First-principles data

Compound & Space group & System & measured & Theory & Remark & Result \\
\hline
C2 Cr1 Hf4 N3 & I4mm & on the lattice of Ti4CrC2N3 & - & HSE06 hybrid DFT & - & magnetic moment 0.3 μB per atom \\
Ir1 La1 Pd1 & Imma & - & - & CHGNet 0.3.0 (machine-learned potential) & - & volume 20 Å³ per atom \\
Al1 Ir6 Y2 & C2/m & - & - & MACE-MPA-0 (machine-learned potential) & - & lowest optical phonon at the zone centre (negative if imaginary) 71.89 cm⁻¹ \\
S1 Se2 & P2$_{1}$ & - & - & rev-vdW-DF2 & doubtful & hole mass (harmonic mean over directions) 1.079 m_e \\
TaMnNi5Rh & Pmmm & +0.8% uniaxial strain along [010] & - & DFT (PBEsol) & - & calculated band gap 0.0 eV \\
Co2 Fe5 Pt1 & R3m & +4.5% biaxial strain in the (0001) plane & - & HSE06 hybrid DFT & - & magnetic moment 2.5 μB per atom \\
C22H24S2 & P-1 & at 0.5 GPa & - & r2SCAN+D3(BJ) & doubtful & electron effective mass 3.29 electron masses \\
Ir1 Ni4 Pt1 Si6 & Pmm2 & - & - & HSE06 hybrid DFT & - & calculated band gap 0.0 eV \\
CTe2 & Pbcn & +1.6% biaxial strain in the (001) plane & - & HSE06+D3 & - & longest distance from C to its first shell of neighbours 1.895 Å; strain normal to the (001) plane -1.241 % \\
Au2 Mn1 Pt1 & P4/mmm & - & - & PET-OMat-S (machine-learned potential) & not the ground state & formation energy -0.2 eV per atom \\
Si1 Sn1 Ta3 & Cmmm & - & - & PET-OMat-S (machine-learned potential) & - & volume 18 Å³ per atom \\
Na2CrO4 & R-3 & - & Na2CrO4 (Cmcm): volume 13.84 Å³/atom (diffraction) & r2SCAN meta-GGA & - & volume 15 Å³ per atom \\
potassium astatide & F$\bar{4}$3m & - & - & PET-MAD-S 1.6 (machine-learned potential) & - & formation energy -1.4 eV per atom \\
InAl3S4 & P63mc & +3% biaxial strain in the (0001) plane & - & N12-SX & - & calculated band gap 2.1 eV \\
Fe1 Mn2 Sn1 & P4/mmm & - & - & MACE-MPA-0 (machine-learned potential) & - & elastic constant C44 83.59 GPa; Poisson's ratio (Hill average) 0.272; longitudinal speed of sound in a polycrystal 4.700 km/s; transverse speed of sound in a polycrystal 2.631 km/s; elastic Debye temperature 357.4 K \\
Li2CdSiSe3Te & Cm & - & - & r2SCAN meta-GGA & - & formation energy -0.9 eV per atom \\
Ba2 O5 Y2 & P2$_{1}$/c & - & - & DFT (PBEsol) & doubtful: the cell's symmetry or starting geometry may have kept it from a lower structure & median energy of the optical transitions 7.738 eV \\
Mg4 Pb6 S5 Se4 Te1 & Pm & - & - & DFT (PBEsol) & - & volume 24 Å³ per atom \\
Ga2 La5 Sn1 & I4/mcm & - & - & DFT-LDA & - & density of states within about 0.4 eV of the Fermi level 1.188 states/eV per atom \\
Co3 Ta1 & Pmmn & - & - & r2SCAN+SOC & - & density of states within about 0.2 eV of the Fermi level 0.728 states/eV per atom; largest spin moment on one atom 1.465 μB; largest orbital moment on one atom, in size 0.068 μB \\
TiWIrCu & Pm & - & - & r2SCAN+rVV10 & doubtful: it includes the strain energy of another functional's geometry & formation energy -0.2 eV per atom \\
Al3 Pt2 & P$\bar{3}$m1 & +1% uniaxial strain along [11-20] & - & DFT (PBEsol) & - & density of states within about 0.2 eV of the Fermi level 0.175 states/eV per atom; energy relative to the unstrained cell 0.875 meV/atom; uniaxial stress, positive in tension 1.995 GPa \\
Ba4AgAu2Bi & R3m & R3m order with 75% unlike pairs & - & r2SCAN+SOC & - & density of states within about 0.4 eV of the Fermi level 0.563 states/eV per atom \\
Sr2HfSe4 & I4/mmm & - & - & r2SCAN meta-GGA & doubtful & electron effective mass 0.23 electron masses \\
Bi1 Co1 La4 Sb1 & Amm2 & - & - & r2SCAN meta-GGA & - & longest distance from La to its first shell of neighbours 2.960 Å \\
Ag1 Al1 Ti1 & P6$_{3}$/mmc & - & - & HSE06 hybrid DFT & - & bulk modulus 120 GPa \\
C2 V2 Zr1 & Immm & - & - & rVV10 & - & volume 13 Å³ per atom \\
In3Ga4SbAs6 & Cm & -2% biaxial strain in the (001) plane & - & HSE06 hybrid DFT & - & calculated band gap 0.4 eV \\
Cu2 K1 Na1 Se1 Te1 & P$\bar{3}$m1 & +5.4% shear strain between [11-20] and [1-100] & - & HSE06 hybrid DFT & - & calculated band gap 0.6 eV \\
CsSe3 & P-1 & on the lattice of CsS3 & - & DFT (PBEsol) & - & hole mass (harmonic mean over directions) 1.190 m_e \\
Ag1 Bi1 Cu1 K4 Sb1 & Cm & +0.5% uniaxial strain along [001] & - & ωB97X & - & calculated band gap 5.3 eV \\
magnesium thiogallate & R3m & - & - & HSE06 hybrid DFT & - & density 3.580 g/cm³; mean distance to the nearest neighbour 2.383 Å; lattice constant a 7.255 Å; lattice constant c 17.83 Å; mean distance from the S site to its 4 nearest neighbours 2.457 Å \\